In6As5Sb in P3m1, -3% (11-20) biaxial strain by PBEsol -> computed band gap 0.00 eV
PbO, sheet, on the lattice of SnO by HSE06@PBE -> computed band gap 3.66 eV
Sb2SeTe2, nanosheet, uniaxial strain of +0.75% parallel to the shortest primitive vector by r2SCAN+D3(BJ) (remark: doubtful) -> ionization energy 5.12 eV
ScNbP2I2 in P2/m by PBE+D3(BJ) -> density of states within about 0.2 eV of the Fermi level 0.368 states/eV per atom
CuAlI3Br in Cm, 1 GPa by PBE+D3(BJ) (remark: doubtful) -> shortest distance from Cu to its first shell of neighbours 2.665 Å
CsLaMoO5 in P4/nmm by PET-MAD-S 1.6 (machine-learned potential) -> bulk modulus 37 GPa
hcp Co in P63/mmc by PBE -> volume 10.9 Å³ per atom; vs experiment: volume = 11.07 Å³/atom (diffraction)
InPS4 in I-4 by r²SCAN -> computed smallest direct gap 2.930 eV; vs experiment: band gap = 3.44 eV
Ni6GeSi2 in P-62m by LDA -> formation energy -0.53 eV per atom
Hf2ZrO6 in Immm by MACE-MPA-0 (machine-learned potential) -> volume 11.1 Å³ per atom
YScGaN3 in P3m1, -3.6% biaxial (0001) strain at constant perpendicular cell length by GW (G₀W₀@PBE) -> computed smallest direct gap 2.308 eV
SnBiSbSe4 in R3m by rev-vdW-DF2 -> lattice constant a 4.139 Å, lattice constant c 39.65 Å, density 6.481 g/cm³, mean distance to the nearest neighbour 2.871 Å
InB2N3 in Cmcm by rev-vdW-DF2 -> formation energy -0.38 eV per atom
WO3 in Cmcm by r²SCAN (remark: without LO-TO splitting) -> highest zone-center phonon 1008 cm⁻¹
CoPt in Pm-3m by MEAM (force field) (remark: doubtful: the cell is unstable against strain in DFT) -> elastic constant C11 -308.4 GPa, elastic constant C12 441.7 GPa, elastic constant C44 175.2 GPa
BiVS4 in P-6m2 by PBEsol -> computed band gap 0.00 eV
PbPdO2 in Imma, +1.5% uniaxial strain along [001], other dimensions held by r²SCAN (remark: doubtful: so small a gap may close between the k-points) -> computed band gap 0.06 eV
W in Fm-3m by PBE -> density of states within about 0.2 eV of the Fermi level 1.296 states/eV per atom, mean Fermi velocity 4.690 10⁵ m/s
Ni2SSe in P-6m2 by MACE-MPA-0 (machine-learned potential) (remark: without LO-TO splitting) -> highest zone-center phonon 214 cm⁻¹
WMoS2Se2 in P-6m2, -0.5% strain applied along the [1-100] axis by r2SCAN+D3(BJ) -> volume 19.1 Å³ per atom
WMoO6 in P4/mmm, 5 GPa by PBEsol -> volume 13.4 Å³ per atom
CuAlO2 in P3m1 by MACE-MPA-0 (machine-learned potential) -> shear modulus (Hill average) 35.54 GPa, Young's modulus (Hill average) 94.32 GPa, elastic constant C11 191.5 GPa, elastic constant C12 94.32 GPa, elastic constant C13 52.88 GPa, elastic constant C33 99.51 GPa
P in Cmce, -0.5% (010) biaxial strain by LDA -> density of states within about 0.2 eV of the Fermi level 0.060 states/eV per atom, energy relative to the unstrained cell 0.462 meV/atom, mean in-plane stress, positive in tension -0.762 GPa
Co4Cu3 in P3m1, +1.5% shear strain between [1-100] and [11-20] by PBEsol -> density of states within about 0.4 eV of the Fermi level 0.802 states/eV per atom, spin polarisation near the Fermi level -49.16 %, largest spin moment on one atom 1.642 μB, energy relative to the unstrained cell 0.505 meV/atom, shear stress 1.139 GPa